Simulation summary

Compound	Space group	System	Functional	Remark	Highest Γ-point phonon frequency [cm^-1]	measured
GeSi$_{11}$C$_{2}$	R3m	-	PET-OMat-S (machine-learned potential)	without LO-TO splitting	728	-
cubic ZrBaO$_{3}$	Pm-3m	+1.2% (110) biaxial strain	rigid-ion Morse (force field)	without LO-TO splitting	807	unstrained ZrBaO3 (cubic perovskite, Pm-3m): highest zone-centre phonon = 516 cm⁻¹ (single crystal, infrared reflectivity with Kramers-Kronig analysis)
Hf$_{3}$SSe$_{5}$	P3m1	at 2 GPa	PET-OMAD-S+D3(BJ) (machine-learned potential)	without LO-TO splitting	318	-
Janus SnSSe	-	+0.75% (0001) biaxial strain	PBE+D3(BJ)	without LO-TO splitting	301	-
MoSeTe	P6$_{3}$mc	-	LDA	without LO-TO splitting	322	-
Hf3Si3N8	R-3m	-	PET-OMat-S+D3(BJ) (machine-learned potential)	without LO-TO splitting	898	-
Mn$_{2}$FeLiO$_{6}$	R3	-	SevenNet-l3i5 (machine-learned potential)	without LO-TO splitting	620	-
Ga$_{6}$P$_{5}$As	R3	-	SevenNet-0 (machine-learned potential)	without LO-TO splitting	318	-
B$_{2}$AsSb	P3m1	-	PBEsol	without LO-TO splitting	671	-
Cd$_{8}$S$_{5}$Se$_{3}$	P3m1	-	r²SCAN	without LO-TO splitting	292	-
Ta$_{4}$Ge$_{3}$C	P-43m	-	LDA	without LO-TO splitting	582	-
In$_{2}$SbAs	P-4m2	under uniaxial strain of +3% in the [001] direction, other dimensions fixed	MACE-MPA-0 (machine-learned potential)	without LO-TO splitting	188	-
MoTl$_{2}$O$_{6}$	P-31m	using the In$_{2}$MoO$_{6}$ cell parameters	PBEsol	without LO-TO splitting	832	-
Pt$_{2}$Co$_{3}$Fe$_{3}$	Pmmm	-	MACE-MPA-0 (machine-learned potential)	without LO-TO splitting	214	-
wurtzite CdS	P6$_{3}$mc	-1% (10-10) biaxial strain	SevenNet-l3i5+D3(BJ) (machine-learned potential)	without LO-TO splitting	287	CdS (F-43m): highest zone-centre phonon = 246 cm⁻¹ (film, 4.1 nm, 100 K, in situ resonant Raman)
NbMo	Pm-3m	-	PET-MAD-S 1.6 (machine-learned potential)	without LO-TO splitting	206	-
PbCdI4	P3m1	+3.6% biaxial strain in the (0001) plane, other dimensions held	PBE+D3(BJ)	without LO-TO splitting	125	-
S	P3$_{1}$21	-	PBE+D3+SOC	doubtful: it relaxed to a cell whose proportions differ from the given one's by over 8%; without LO-TO splitting	462	S (orthorhombic (rhombic), Fddd): highest zone-centre phonon = 477 cm⁻¹ (100 K, Raman-active Ag internal mode, Raman scattering)
ZrHfSi$_{4}$N$_{8}$	Pm	-	PET-OMAD-S (machine-learned potential)	without LO-TO splitting	1004	-
CuAu$_{2}$Co	C2/m	-	SevenNet-0 (machine-learned potential)	without LO-TO splitting	210	-
α-Li$_{2}$O	-	-2% (111) biaxial strain	rigid-ion Morse (force field)	without LO-TO splitting	619	unstrained Li2O (antifluorite, Fm-3m): highest zone-centre phonon = 520 cm⁻¹ (powder, Raman spectroscopy)
ThGeTe	I4/mmm	-	r²SCAN	without LO-TO splitting	189	-
ZrHfO$_{4}$	P-4m2	uniaxially strained by +3% along [110]	PBEsol	without LO-TO splitting	643	-
Pb$_{3}$BrI$_{5}$	P3m1	-	rVV10	without LO-TO splitting	126	-